With HSE06, we obtain for C$_{4}$H$_{4}$Br$_{2}$O$_{4}$ (P2$_{1}$/c) a calculated smallest direct gap of 4.98 eV and a calculated band-gap energy (incl. SOC) of 4.94 eV.
Calculations on Ti$_{2}$VAl$_{2}$ (Amm2) with r2SCAN yield a per-atom electron population of the occupied Ti(3d) states of 3.0, a centroid of the occupied Ti 3d PDOS (E$_{F}$ = 0) of -1.51 eV, a per-atom electron population of the occupied V(3d) states of 4.0, a centroid of the occupied V 3d PDOS (E$_{F}$ = 0) of -1.70 eV, a per-atom electron population of the occupied Al(3p) states of 2.5 and a centroid of the occupied Al 3p PDOS (E$_{F}$ = 0) of -3.16 eV.
Calculations on Y$_{3}$RuPt$_{2}$InSn$_{2}$ (Amm2) with r2SCAN yield a per-atom electron population of the occupied In(5s) states of 1.1, a centroid of the occupied In 5s PDOS (E$_{F}$ = 0) of -5.91 eV, a per-atom electron population of the occupied In(5p) states of 2.2, a centroid of the occupied In 5p PDOS (E$_{F}$ = 0) of -2.50 eV, a per-atom electron population of the occupied Sn(5s) states of 1.3 and a centroid of the occupied Sn 5s PDOS (E$_{F}$ = 0) of -7.83 eV.
Calculations on MgXe$_{2}$ (P4/nmm) with r2SCAN+rVV10 yield an electric field gradient (EFG) V$_{zz}$ at magnesium nuclei of 1.40 ×10²¹ V/m², an EFG asymmetry parameter η at the Mg site of 0.00, a size of the Mg NMR quadrupolar coupling C$_{Q}$ of 6.73 MHz and a highest Mg NQR frequency of 2.02 MHz.
Calculations on SnGeVO$_{6}$ (P4$_{2}$nm) with r2SCAN+U yield an electron DOS effective mass of 6.1 m₀, a conduction band effective density of states N$_{c}$ at 300 K of 3.7e+20 per cm³, an energy of the next same-spin conduction band above the lowest conduction band of 0.26 eV, an effective mass of holes of 6.7 m₀, a density-of-states mass m$_{d}$* for holes of 13 m₀ and a 300 K effective density of valence-band states N$_{V}$ of 1.2e+21 per cm³.
Calculations on FeNi (C2/m) with r2SCAN yield a plasma frequency ω$_{p}$ of 6.45 eV, an RMS Fermi velocity of 4.84 ×10⁵ m/s, a ρλ of 7.80 ×10⁻¹⁶ Ω m², a plasma frequency along the direction where it is lowest of 5.86 eV, a maximum plasma frequency of 7.16 eV and a product of resistivity and electron mean free path along the most favourable axis of 5.56 ×10⁻¹⁶ Ω m².
With r2SCAN, we obtain for Ca3Fe4Si4 (I-43m) a density of states at the Fermi level of 0.71 per eV per atom.
With r2SCAN, we obtain for RaSrLaBiO6 (P-1) an avg. Bader charge (Ra) of 1.61 e, an avg. Bader charge (Sr) of 1.64 e, an avg. Bader charge (La) of 2.11 e, an avg. Bader charge (Bi) of 2.56 e and an avg. Bader charge (O) of -1.32 e.
With r2SCAN+U, we obtain for TaNbV2O6 (R3) a calculated energy band gap of 0.4 eV.
With r2SCAN, we obtain for Zr20Ge13 (P2/m) an avg. Bader charge (Zr) of 1.18 e and an avg. Bader charge (Ge) of -1.81 e.
Calculations on Zr$_{2}$Ir$_{4}$GaSi$_{3}$ (P$\bar{4}$m2) with r2SCAN yield a C$_{abs}$/V of a small sphere in water (400–700 nm) of 11 μm²/μm³ and a C$_{abs}$/V of a small sphere in water (700–1350 nm) of 6.5 μm²/μm³.
Calculations on CaLaMg10 (Pmmm) with r2SCAN yield a Ca 3d projected DOS at the Fermi level (states/eV per Ca atom) of 0.66, a La 5d projected DOS at the Fermi level (states/eV per La atom) of 1.63 and a La 4f projected DOS at the Fermi level (states/eV per La atom) of 0.090.
With r2SCAN+U, we obtain for Sr$_{2}$YCu$_{2}$CoO$_{7}$ (Fmmm) an average volume per atom of 13 Å3/atom. Experiment gives Sr2YCu2CoO7 (Ima2) a volume of 12.93 Å³/atom (diffraction).
With r2SCAN, we obtain for Ca$_{2}$Pt$_{4}$GeSi$_{3}$ (P$\bar{4}$m2) a per-atom electron population of the occupied Si(3p) states of 3.0 and a centroid of the occupied Si 3p PDOS (E$_{F}$ = 0) of -4.10 eV.
Calculations on Ag$_{7}$Au$_{3}$Ga (P3m1) with r2SCAN yield a calculated band-gap energy (incl. SOC) of 0.00 eV.
With r2SCAN, we obtain for Y$_{2}$TiPt$_{3}$Ga$_{4}$ (P$\bar{4}$m2) an average volume per atom of 18 Å3/atom.